YGa (Cmcm): calculated and measured properties

### Volume
| source | value | notes |
|---|---|---|
| measured | 23.79 Å³/atom | diffraction |
| PBE+D3 | 23.29 Å³/atom | calculated |
| LDA | 22.41 Å³/atom | calculated |
| PET-OMATPES (a learned potential that was trained on r2SCAN), at its own relaxed structure and not DFT's | 23.91 Å³/atom | calculated |
| PET-OMAD-S (machine-learned potential) | 23.13 Å³/atom | calculated |
| SCAN+rVV10 | 23.37 Å³/atom | calculated |
| HSE06 | 24.09 Å³/atom | calculated |
| r2SCAN+D3(BJ)-ATM | 23.64 Å³/atom | calculated |
| r2SCAN | 23.9 Å³/atom | calculated |
| PBEsol | 23.16 Å³/atom | calculated |
| LAK | 24.82 Å³/atom | calculated |
| PBE0 | 24.02 Å³/atom | calculated |
| revPBE+D3 | 23.11 Å³/atom | calculated |
| RPBE | 24.83 Å³/atom | calculated |
| HSE12s | 24.21 Å³/atom | calculated |

### Formation energy
| source | value | notes |
|---|---|---|
| measured | -140 kJ/mol, or -0.74 eV/atom | formation enthalpy, powder, high-temperature direct synthesis calorimetry |
| vdW-DF3-opt2 | -0.696 eV/atom | calculated |
| PBE | -0.673 eV/atom | calculated |
| r2SCAN+D3 | -0.779 eV/atom | calculated |
| MACE-MPA-0 (machine-learned potential) | -0.685 eV/atom | calculated |
| r2SCAN | -0.766 eV/atom | calculated |
| PET-OMATPES (a learned potential that was trained on r2SCAN), at its own relaxed structure and not DFT's | -0.779 eV/atom | calculated |
| vdW-DF-cx | -0.712 eV/atom | calculated |
| HSE06 | -0.772 eV/atom | calculated |
| r2SCAN+rVV10 | -0.773 eV/atom | calculated |
| PET-OMAD-S (machine-learned potential) | -0.697 eV/atom | calculated |
| PET-OMat (a learned potential that was trained on PBE), at its own relaxed structure and not DFT's | -0.668 eV/atom | calculated |
| PBEsol | -0.7 eV/atom | calculated |
| LDA | -0.712 eV/atom | calculated |
| MACE-MPA-0 (a learned potential that was trained on PBE), at its own relaxed structure and not DFT's | -0.684 eV/atom | calculated |